In the lab, ScLaO3 (Pnma) shows a volume of 13.31 Å³/atom (diffraction). LAK predicts that perovskite ScLaO3 has a volume of 13.7 Å³ per atom. HSEsol gives ThSi2-type USi2 (remark: in its own antiferromagnetic order) a magnetic moment per atom of 0.00 μ_B/atom. In the lab, Cu2Sb (P4/nmm) shows a formation enthalpy of -12 kJ/mol (thermochemical compilation). r2SCAN+D4 gives Cu2Sb (P4/nmm) an E_form of 0.03 eV per atom. OFR2 predicts that defect chalcopyrite ZnGa2S4 (I-4) has a calculated minimum direct energy gap of 2.55 eV.